## C$_4$CaMg$_3$O$_{12}$ (R32, no. 155)
HSE06 results
computed VBM–CBM gap: 7.0 eV

## BaP3 (C2/m)
HSE06 results
computed VBM–CBM gap: 1.1 eV

## As$_2$Mg (I4$_1$22, no. 98)
HSE06 results
computed VBM–CBM gap: 1.5 eV

## CdO$_5$SbTl$_3$ (C2/m, no. 12)
DD-r2SCANH with spin-orbit coupling results
computed VBM–CBM gap: 2.5 eV

## Cl$_6$RbRu (R-3, no. 148)
r2SCAN+rVV10 results
computed VBM–CBM gap: 1.0 eV

## Ce2Co2In (P4/mbm), no spin
r2SCAN results
computed VBM–CBM gap: 0.0 eV

## Mg$_2$O$_4$Pt (Imma, no. 74)
r2SCAN results
computed VBM–CBM gap: 1.5 eV

## La$_2$Mn$_2$O$_2$S$_3$ (I-4m2, no. 119)
r2SCAN results
computed VBM–CBM gap: 2.4 eV

## sulvanite-type Cu$_3$NbSe$_4$
HSE06 results
computed VBM–CBM gap: 2.2 eV
measured: band gap = 2.13 eV (optical)

## F$_2$IK$_2$Na (P2$_1$/m, no. 11)
HSE06 results
computed VBM–CBM gap: 4.5 eV

## CsIn$_2$NbSe$_6$ (P1, no. 1)
HSEsol results
computed VBM–CBM gap: 2.1 eV

## CuScSe$_3$Sr (Cmcm, no. 63)
HSE06 results
computed VBM–CBM gap: 1.5 eV